Simulation summary

Calculations on Pd6CuIn5 (Immm, No. 71) with r²SCAN yield an interband ε2 (3 eV) of 8.6 and an interband ε2 (5 eV) of 6.9. With HSE06, we obtain for Mg2V2O7 (P-1) a calculated least direct gap of 4.34 eV and a calculated band gap with spin-orbit coupling of 4.31 eV. Calculations on CuFeIrO6 (C2/c, No. 15) with r2SCAN+U yield an electrons per atom (filled shells, O 2p) of 4.9 and a band centre from the valence band top (filled shells, O 2p) of -3.59 eV. Calculations on Cs2AgNiCl6 (I4/mmm) with r2SCAN+U+rVV10 yield a calculated band gap of 0.00 eV. With r²SCAN, we obtain for ZnScAlO4 (Imma) a distance to the next valence band of 0.00 eV. With HSE06, we obtain for Na2PuBr2Cl4 (C2/m, No. 12) a calculated band gap of 1.97 eV. Calculations on LiCoP2O7 (P1) with HSE06 yield a sizes of the largest moments within atomic spheres (Co) of 3.17 μB and a sizes of the largest moments within atomic spheres (O) of 0.12 μB. With r2SCAN+U+rVV10, we obtain for KMoH2Cl8 (P-1, No. 2) a hole mass within layers of 5.4 m_e, a hole density of states mass of 6.7 m_e, an effective density of valence states at 300 K of 4.3e+20 per cm³, a distance to the next valence band of its spin of 0.31 eV and a distance to the valence top of the other spin of 0.45 eV. Calculations on Rb3Co(CN)6 (rubidium cobalticyanide) (P21/c, No. 14) with r²SCAN yield an electrons per atom (filled shells, N 2p) of 3.7 and a band centre from the valence band top (filled shells, N 2p) of -1.90 eV. Calculations on Zr5Zn2 (C2/c, No. 15) with r²SCAN yield an absorption of a small sphere in water (400 to 700 nm) of 12 μm²/μm³ and an absorption of a small sphere in water (700 to 1350 nm) of 3.8 μm²/μm³. With r²SCAN, we obtain for HfMo2 (I4/mmm) a states at Fermi level with spin-orbit coupling of 0.63 per eV per atom. With r²SCAN, we obtain for Pd2AuSn4 (C2/m) a unscreened plasma energy of free electrons of 6.07 eV, a least unscreened plasma energy over polarisations of 4.68 eV, a lowest plasmon of 13.53 eV, a plasmonic quality −ε1/ε2 at 633 nm of 0.53, a sunlight absorbed by an opaque piece of 29 % and a daylight through a 10 nm film of 19 %. Calculations on Ni3PaO6 (R3, No. 146) with r2SCAN+U shifted to the HSE06 gap yield a refractive index at 589 nm (across c) of 3.20 and a refractive index at 589 nm (along c) of 3.05. With HSE06, we obtain for BiFeVO5 (P-1, No. 2) a sizes of the largest moments within atomic spheres (Fe) of 3.43 μB. With r²SCAN, we obtain for MoPd2Au (R-3m, No. 166) a volume of 15.7 Å³ per atom. Calculations on Nb7Fe6B8 (P6/m, No. 175) with r²SCAN yield an energy of formation of -0.54 eV per atom. With r²SCAN, we obtain for AgGa3Sn (P21/m, No. 11) a calculated band gap with spin-orbit coupling of 0.00 eV. When NaLiCO3 (P1) is measured, the volume is 10.78 Å³/atom (295 K, diffraction). With r²SCAN, we obtain for NaLiCO3 (sodium lithium carbonate) (P-62m, No. 189) a volume of 11.0 Å³ per atom. Calculations on PtCuSb4 (P21/c) with r²SCAN yield a plasma frequency of 3.92 eV, a rms Fermi velocity of 5.46 ×10⁵ m/s, a resistivity times mean free path of 18.8 ×10⁻¹⁶ Ω m², a lowest plasma frequency of 3.69 eV, a highest plasma frequency of 4.04 eV and a resistivity times mean free path along best axis of 17.3 ×10⁻¹⁶ Ω m². With r²SCAN, we obtain for Sc4MnRu3 (I4/mmm) a field gradient Vzz (Sc) of -0.84 ×10²¹ V/m², a field gradient's asymmetry (Sc) of 0.59, a quadrupole coupling size (Sc) of 4.45 MHz and a highest NQR line (Sc) of 0.919 MHz. Calculations on EuRh2Ge2 (I4/mmm, No. 139) with r²SCAN yield a volume of 18.4 Å³ per atom. With r2SCAN+U+rVV10, we obtain for TlBiMnCl6 (P-31c) a largest spin moment within a sphere of 4.50 μB. Calculations on AcCoRhO6 (P312, No. 149) with r2SCAN+U yield an electron mass (in the ab plane) of 3.4 m_e. Calculations on CaZnGe (P-6m2, No. 187) with r²SCAN yield a wavelength (dip in reflectance) of 740 nm and a reflectance (dip in reflectance) of 40 %. Calculations on Tl3BiPu2Se6 (C2/m) with r2SCAN+rVV10 shifted to the HSE06 gap yield a calculated onset above band gap of 0.11 eV, an onset of direct absorption at 10 per μm of 2.56 eV, a direct absorption at 589 nm of 3.1 per μm and an efficiency of an ideal solar cell 0.5 μm thick by direct absorption of 27.4 %. Calculations on La3Ni2RhSn3 (P-62m) with r²SCAN yield a plasma frequency of 2.65 eV, a rms Fermi velocity of 4.06 ×10⁵ m/s, a resistivity times mean free path of 29.5 ×10⁻¹⁶ Ω m², a lowest plasma frequency of 2.33 eV, a highest plasma frequency of 3.20 eV and a resistivity times mean free path along best axis of 19.7 ×10⁻¹⁶ Ω m². With r2SCAN+U, we obtain for Gd2Cu(SO4)2(TeO3)2 (P-1, No. 2) a mean spins with what they induce (Gd) of 7 μB and a mean spins with what they induce (Cu) of 1 μB. With r²SCAN, we obtain for Ag3OF2 (C2/m, No. 12) a nearest neighbours (Ag–O) of 2.17 Å and a nearest neighbours (Ag–F) of 2.22 Å. Calculations on Ba2Pd2Ag (C2/c, No. 15) with r²SCAN yield a reflectance (450 nm) of 41 %, a reflectance (550 nm) of 42 %, a reflectance (633 nm) of 45 % and a reflectance (650 nm) of 45 %. With r2SCAN+rVV10, we obtain for K5SiP3 (Pnma, No. 62) a volume of 29.5 Å³ per atom. With r²SCAN, we obtain for LuYO2(O2) (Cm, No. 8) an electron mass (at 36° from c) of 2.1 m_e, an electron mass (along b) of 4.7 m_e and an electron mass (at 36° from the normal to the bc plane) of 5.4 m_e. With r²SCAN, we obtain for Na3PaSn2S6 (C2/m, No. 12) an electron density of states mass of 19 m_e, an effective density of conduction states at 300 K of 2e+21 per cm³, a distance to the next conduction band of 0.09 eV, a hole mass of 0.81 m_e, a hole density of states mass of 3.1 m_e and an effective density of valence states at 300 K of 1.3e+20 per cm³.